{"compound": "defect chalcopyrite CdGa2S4", "space_group": "I-4", "measured": "CdGa2S4 (phase not stated): Debye temperature 373 K (80 K, calorimetric, effective value from heat capacity at the stated temperature)", "method": "GGA-PBEsol", "elastic tensor component C44 [GPa]": 34.14, "Voigt-Reuss-Hill Poisson ratio ν_VRH": 0.267, "polycrystalline longitudinal sound velocity [km s⁻¹]": 4.194, "aggregate shear-wave velocity V_S [km s⁻¹]": 2.366, "θ_D from the mean sound velocity [K]": 279.1}
{"compound": "SiS2", "space_group": "P3221, no. 154", "method": "PET-OMAD-S (machine-learned potential)", "elastic tensor component C44 [GPa]": 26.56, "Voigt-Reuss-Hill Poisson ratio ν_VRH": 0.270, "polycrystalline longitudinal sound velocity [km s⁻¹]": 4.995, "aggregate shear-wave velocity V_S [km s⁻¹]": 2.803, "θ_D from the mean sound velocity [K]": 336.8}
{"compound": "ordered Si0.5Ge0.5", "space_group": "P3m1, no. 156", "method": "PET-OMAD-S (machine-learned potential)", "elastic tensor component C44 [GPa]": 40.40, "Voigt-Reuss-Hill Poisson ratio ν_VRH": 0.250, "H_V (empirical estimate) [GPa]": 6.882, "polycrystalline longitudinal sound velocity [km s⁻¹]": 5.893, "aggregate shear-wave velocity V_S [km s⁻¹]": 3.401, "θ_D from the mean sound velocity [K]": 406.0}
{"compound": "antifluorite Li2Se", "method": "GGA-PBEsol", "elastic tensor component C44 [GPa]": 28.35, "Voigt-Reuss-Hill Poisson ratio ν_VRH": 0.196, "polycrystalline longitudinal sound velocity [km s⁻¹]": 4.922, "aggregate shear-wave velocity V_S [km s⁻¹]": 3.028, "θ_D from the mean sound velocity [K]": 383.0}
{"compound": "TaVW2", "space_group": "P4/mmm", "method": "MACE-MPA-0 (machine-learned potential)", "elastic tensor component C44 [GPa]": 72.84, "Voigt-Reuss-Hill Poisson ratio ν_VRH": 0.356, "polycrystalline longitudinal sound velocity [km s⁻¹]": 5.091, "aggregate shear-wave velocity V_S [km s⁻¹]": 2.405, "θ_D from the mean sound velocity [K]": 319.8}
{"compound": "tetragonal rutile SnO2", "measured": "C44 103.7 GPa (single crystal), Poisson's ratio 0.29 (single crystal, Voigt-Reuss-Hill average of ultrasonic elastic constants)", "method": "PET-OMAD-S (machine-learned potential)", "elastic tensor component C44 [GPa]": 87.47, "Voigt-Reuss-Hill Poisson ratio ν_VRH": 0.381}
{"compound": "TiWAlC", "space_group": "P63mc, no. 186", "method": "PET-OMat-S (machine-learned potential)", "elastic tensor component C44 [GPa]": 126.2, "Voigt-Reuss-Hill Poisson ratio ν_VRH": 0.232, "polycrystalline longitudinal sound velocity [km s⁻¹]": 6.231, "aggregate shear-wave velocity V_S [km s⁻¹]": 3.680, "θ_D from the mean sound velocity [K]": 509.8}
{"compound": "half-Heusler NbFeBi", "method": "GGA-PBEsol", "elastic tensor component C44 [GPa]": 43.84, "Voigt-Reuss-Hill Poisson ratio ν_VRH": 0.332, "polycrystalline longitudinal sound velocity [km s⁻¹]": 4.743, "aggregate shear-wave velocity V_S [km s⁻¹]": 2.380, "θ_D from the mean sound velocity [K]": 302.9}